Calculated properties

LiCo₂Ge in No. 225 | r²SCAN | net magnetic moment μ 0.0 μ_B/atom
SrTiRh in No. 129 | r²SCAN | volume 26 Å³/atom
MoS2: monolayer MoS2 with 4 O added, structure 7ad97c | r²SCAN | E_rel (start = 0) -6.77 eV
MnTh₂N₃ in No. 71 | r²SCAN | volume 14 Å³/atom
PtCu(110) in No. 221 | r²SCAN | E_surf 1.8 J/m^2
Si: the Si(001) surface with 2 Sn and 2 H added, structure 32de52 | Our DFT code (PBEsol) | E_rel (start = 0) -0.68 eV
La3Pb in Pm-3m, (100) surface | GGA-PBE | E_surf 0.8 J/m^2
TlCuBeSe2 in Cccm | r2SCAN+rVV10 | E_form -0.5 eV atom⁻¹
potassium hexafluorohafnate in No. 15 | r²SCAN | theoretical band gap 7.2 eV
Mg₃Cu₄In₂ in No. 166 | r²SCAN | volume 17 Å³/atom
surface layer doped with phosphorus (2×10¹⁹ cm⁻³, initially 30 nm deep) in germanium with 1×10¹⁷ cm⁻³ background gallium after 20 s of diffusion at 550 °C | VASP (r2SCAN) with the Fermi model | electrically active surface concentration 1.58 10¹⁹ cm⁻³
CsInZr₂O₆ in No. 12 | HSE | theoretical minimum vertical gap between the valence and conduction bands 5.65 eV
beta-aluminum hydride | r²SCAN | E_form -0.1 eV atom⁻¹ [experiment: formation enthalpy = -7.99 kJ/mol (by differential scanning calorimetry)]
Ba₅Nb₂O₁₀ in No. 5, gap: HSE06, wavelength: 589, thickness: 500 | r²SCAN | theoretical Kane energy EP of the lowest direct interband transition 0.09 eV
Tl₂HgSnS₄ in No. 121 | HSE | theoretical band gap 1.5 eV
Pd₃Bi in No. 51 | r²SCAN | net magnetic moment μ 0.0 μ_B/atom